Nb6Cr2Sn in Imm2, +1.5% isotropic strain within the (001) plane / r2SCAN / volume per atom: 17.1 Å³/atom
AlB2-type zirconium diboride / SevenNet-l3i5 (machine-learned potential) / volume per atom: 10.4 Å³/atom; vs expt.: volume 10.18 Å³/atom (diffraction)
Hf3AlAs in Cmcm / HISS / volume per atom: 20.8 Å³/atom
VRuMn2 in P4/mmm / PET-OMat-S (machine-learned potential) (remark: not the ground state) / volume per atom: 13.0 Å³/atom
Y2Ni3 in Cmce / SevenNet-0 (machine-learned potential) / volume per atom: 17.7 Å³/atom
Sc2TaC2 in C2/c, -3% biaxial strain in the (001) plane / HISS+SOC / volume per atom: 13.7 Å³/atom
CaCu2Ga in R-3m / HSE06 / volume per atom: 19.5 Å³/atom
CaMgSn2P4 in I-4 / HSE06 / volume per atom: 26.8 Å³/atom
α-alane (aluminum hydride), under 5 GPa / r2SCAN / volume per atom: 7.4 Å³/atom; vs expt.: AlH3 (Pnnm) at ambient pressure: volume 9.52 Å³/atom (293 K, diffraction)
Ta2SnS6 in P1, Cm-ordered / rVV10 / volume per atom: 23.8 Å³/atom
rock-salt ScN in Fm-3m, +0.75% biaxial strain in the (110) plane / PBEsol / volume per atom: 11.3 Å³/atom; vs expt.: unstrained ScN (Fm-3m): volume 11.46 Å³/atom (diffraction)
UAsTe in I4/mmm / HSE06 (remark: doubtful) / volume per atom: 25.7 Å³/atom; vs expt.: volume 24.79 Å³/atom (diffraction)
LaPd in Cmcm / HISS / volume per atom: 26.1 Å³/atom
RuCo3Cu in R3m / PBEsol / volume per atom: 11.3 Å³/atom
Ti2TaMoCu2 in P4mm / vdW-DF3-opt1 / volume per atom: 14.7 Å³/atom
AgCO3 in R-3c / CHGNet 0.3.0 (machine-learned potential) / volume per atom: 12.1 Å³/atom
ZnCN2 in R-3m, -1% uniaxial strain along [1-100] / vdW-DF2 / volume per atom: 11.7 Å³/atom; vs expt.: unstrained ZnCN2 (I-42d): volume 13.16 Å³/atom (293 K, diffraction)
C24H12 in P21/c, at 1 GPa / r2SCAN+D3(BJ)-ATM / volume per atom: 8.9 Å³/atom; vs expt.: C24H12 (P21/c) at ambient pressure: volume 9.92 Å³/atom (diffraction)
Cd3MnS3Se in P4/mmm / PET-OMat-S (machine-learned potential) (remark: not the ground state) / volume per atom: 20.8 Å³/atom
orthorhombic TiNiSi in Pnma, -2% uniaxial strain along [100] / CHGNet 0.3.0 (machine-learned potential) / volume per atom: 13.2 Å³/atom; vs expt.: unstrained TiNiSi (Pnma): volume 13.19 Å³/atom (diffraction)
Hf4CdC3 in P63/mmc / PET-OMAD-S (machine-learned potential) / volume per atom: 14.7 Å³/atom
Nb6WSi in Pm-3 / HSEsol / volume per atom: 16.7 Å³/atom
Al2Bi2Se5 in P-3m1 / rev-vdW-DF2 / volume per atom: 24.5 Å³/atom
Li4SnSiS6 in P1, +3% [100] uniaxial strain / r2SCAN / volume per atom: 21.0 Å³/atom